## RePd5 [Cmmm]
MACE-MPA-0 (machine-learned potential) results
enthalpy of formation: 0.1 eV/atom

## Bi2 Fe1 O6 Sr1 [R3], +3% axial strain in the [0001] direction
PBEsol results
magnetic moment per atom: 0.4 μB/atom

## Mo1 Nb1 Pt6 [P4/mmm], -0.5% equibiaxial strain in (001)
PET-OMat-S (machine-learned potential) results
E(ε) − E(0): 0.784 meV/atom
⟨σ_∥⟩ (tension positive): -1.604 GPa

## C18H4Cl4As4S4 [P-1], -1.5% uniaxial strain along [001]
HSE06+D3(BJ) results
calculated lowest direct bandgap: 1.523 eV

## Ge5 In2 Sn3 Sr4 Zn6 [Fmm2], +0.75% equibiaxial strain in (001)
HSE06 results
average DOS within approximately ±0.4 eV of the Fermi level: 0.166 states/eV per atom
E(ε) − E(0): 0.966 meV/atom
⟨σ_∥⟩ (tension positive): 0.847 GPa

## Co2 Ge1 P1 Sr1 [Fmm2], Fmm2 configuration
PBEsol+DMFT results
highest long-lived on-site d-electron moment in the paramagnetic (PM) phase: 0.248 μ_B
largest instantaneous d-shell moment m_inst: 1.390 μ_B
mass enhancement m*/m: 1.411

## Ba2 La1 Nb1 O6 [C2/m], -1.5% axial strain in the [010] direction
r2SCAN results
calculated lowest direct bandgap: 3.714 eV

## TaCu3 [P63/mmc]
EAM (force field) results
compression modulus: 180 GPa

## Ti2RuNi2Ag5 [P4/mmm]
HSE06 results
average DOS within approximately ±0.2 eV of the Fermi level: 0.447 states/eV per atom
spin polarization near the Fermi level: 0.04 %
maximum site-projected spin moment: 2.090 μ_B

## Fe7Ni2 [P-3m1]
r2SCAN results
magnetic moment per atom: 2.4 μB/atom

## K3 Se1 Ta1 Te3 [Cm], ordering with Cm symmetry, 44% of pairs unlike
PBEsol results
direction-averaged hole mass m_h (harmonic mean): 0.782 m_0
energy per atom referenced to the R3m atomic arrangement: 3.371 meV/atom

## Ga3B5N6Sb2 [Pm], on the lattice of Al3B5N6Sb2
LDA results
calculated E_gap: 0.0 eV

## Ta6AgAu [Pm-3]
PET-MAD-S 1.6 (machine-learned potential) results
polycrystalline longitudinal elastic wave velocity v_l: 3.886 km/s
polycrystalline shear wave velocity: 1.851 km/s
θ_D from elastic constants: 237.6 K

## F6 Fr2 Ni1 [Fm-3m]
PET-MAD-S 1.6 (machine-learned potential) results
V/N: 20 A^3/atom

## S3 Sr1 V1 [Cmc21]
PBEsol results
D_calc: 3.967 g/cc
mean nearest-neighbour distance: 2.430 Å
cell length a: 6.506 Å
cell length b: 11.09 Å
unit-cell parameter c: 5.448 Å
average distance from the Sr site to its 12 nearest neighbors: 3.254 Å

## B2 Cd2 Fe3 [Cmmm], using the Fe3Al2B2 cell parameters
PBEsol results
average DOS within approximately ±0.2 eV of the Fermi level: 0.582 states/eV per atom
spin polarization near the Fermi level: -24.82 %
maximum site-projected spin moment: 2.197 μ_B

## SrSn2Te3 [P-3m1]
LDA results
remark: without LO-TO splitting
highest phonon wavenumber at q = 0 (without LO–TO splitting): 148 cm-1

## Be2 Cs2 F8 Sr1 [R-3m]
SevenNet-0+D3(BJ) (machine-learned potential) results
remark: without LO-TO splitting
highest phonon wavenumber at q = 0 (without LO–TO splitting): 852 cm-1

## Bi1 Cs6 Sb1 Se6 [R3m]
PBEsol results
second-order elastic constant C13: 10.70 GPa
second-order elastic constant C33: 33.31 GPa
second-order elastic constant C44: 6.98 GPa
optical transition energy (median): 4.944 eV
Poisson's ratio ν_H in the Hill approximation: 0.299
polycrystalline longitudinal elastic wave velocity v_l: 1.986 km/s

## ReCr5 [Cmmm]
PBEsol results
enthalpy of formation: 0.0 eV/atom

## As2 Bi6 Sb1 Sn3 [C2/m]
vdW-DF2 results
average DOS within approximately ±0.4 eV of the Fermi level: 0.663 states/eV per atom

## Ag2 Ca3 Ir2 N2 Sr1 [Pmma]
LDA results
average DOS within approximately ±0.4 eV of the Fermi level: 0.383 states/eV per atom

## 3R-CuAlO2, +1% axial strain in the [1-100] direction
PET-OMAD-S+D3(BJ) (machine-learned potential) results
V/N: 10 A^3/atom
expt.: unstrained CuAlO2 (R-3m): volume 10.04 Å³/atom (diffraction)

## Ag3 F3 O3 Te1 [R3]
r2SCAN+rVV10 results
V/N: 14 A^3/atom